formula, symmetry, measured, theory, result
Sc2Nb4Si3C3, C2/c, -, DFT (r2SCAN), C 2p electron count per atom (filled states) 3.2; occupied C 2p band center relative to the Fermi level -3.99 eV
Ca3Ga2Al9, Immm, -, DFT (r2SCAN), lightness (L*) 85; a* coordinate in CIELAB color space 0.00; b* -3; chroma C* 3
Co2AgZn9, P4/mmm, -, DFT (r2SCAN), d_NN(Co–Zn) 2.55 Å; d_NN(Zn–Zn) 2.57 Å; d_NN(Ag–Zn) 2.69 Å
SnO, Pmn21, SnO (P4/nmm): band gap 0.7 eV, r2SCAN + spin-orbit coupling, electronic band gap at the r2SCAN+SOC level 1.62 eV
Li2Hg(HF2)F4, C2/m, -, DFT (r2SCAN), mean Bader effective charge Q_B of Li 0.92 e; mean Bader effective charge Q_B of Hg 1.62 e; mean Bader effective charge Q_B of H 0.73 e; mean Bader effective charge Q_B of F -0.70 e
Cr2Pt9Ga, P4/mmm, -, DFT (r2SCAN), EFG V_zz (Ga) 0.00 ×10²¹ V/m²
Ni2AlO4, Imma, -, r2SCAN+U, total magnetic moment per atom 0.14 μB/atom
In3PS3, Pmn21, -, r2SCAN+rVV10 shifted to the HSE06 gap, calculated excess of the optical onset over the energy gap 0.38 eV; direct absorption onset at α = 10 μm⁻¹ 3.35 eV; direct-transition absorption coefficient α(589 nm) 0.84 per μm; ideal solar cell efficiency for a 0.5 μm thick absorber with direct absorption only 17.8 %
V2Ni4Pt3, C2/m, -, DFT (r2SCAN), 3d-projected local density of states at the Fermi level per eV per vanadium atom 0.91; 3d-projected local density of states at the Fermi level per eV per nickel atom 0.74; 5d-projected local density of states at the Fermi level per eV per platinum atom 0.48
RbMgCdF6, C2/m, -, DFT (r2SCAN), E_hull 82 meV/atom; atomization energy per atom 3.70 eV atom⁻¹; density ρ 4.11 g/cm³
Ca6MgZn, I4/mmm, -, DFT (r2SCAN), K_0 22 GPa
Ce2PuTaN6, P21/c, -, DFT (r2SCAN), effective electron mass at 8° to the a direction 7.5 m_e; electron mass parallel to the b-axis 10 m_e; m_e* (8° from c*) 23 m_e